Calculated properties

Task: estimate the MACE-MPA-0 (machine-learned potential) result for Ti2AlO (P63/mmc).
Answer: mean atomic volume 12.9 Å3/atom

Q: What does MVS give for Fe3C (R-3c)?
A: The density of electronic states g(E) within roughly 0.2 eV on either side of the Fermi level is 0.589 states/eV per atom, the spin polarisation of the electronic states near the Fermi level is -55.90 % and the maximum site-projected spin moment is 2.498 Bohr magnetons.

Q: What does r2SCAN give for WAlO4 (P21/c)?
A: The formation energy is -2.59 eV per atom.

Task: estimate the PET-MAD-S 1.6 (machine-learned potential) result for WO2 (Fm-3m).
Answer: Hill shear modulus 173.1 GPa, aggregate Young's modulus Y (VRH) 432.5 GPa, relative energy (rutile phase = 0) 442.8 meV per atom and νH 0.250

Task: estimate the PBEsol result for antiperovskite Ba3SnO ((001) in-plane biaxial strain of -3%).
Answer: mean atomic volume 30.0 Å3/atom
Experimentally, unstrained Ba3SnO (Pm-3m) has a volume of 32.34 Å³/atom (diffraction).

Task: estimate the PBEsol result for Zr4Co5Ag3Sn4 (P-43m).
Answer: density of electronic states g(E) within roughly 0.4 eV on either side of the Fermi level 0.571 states/eV per atom, spin polarisation of the electronic states near the Fermi level -27.92 %, Hill shear modulus 33.62 GPa, aggregate Young's modulus Y (VRH) 93.93 GPa, C11 169.4 GPa and C12 142.7 GPa

Task: estimate the SevenNet-l3i5 (machine-learned potential) result for ZrFePd2 (I4/mmm).
Answer: lowest q = 0 optical phonon frequency ν_opt (minus sign if imaginary) 107.2 cm^-1

Q: What does PBEsol give for Ti5Rh4Co (P4/mmm) (remark: doubtful)?
A: The maximum site-projected spin moment is 0.180 Bohr magnetons.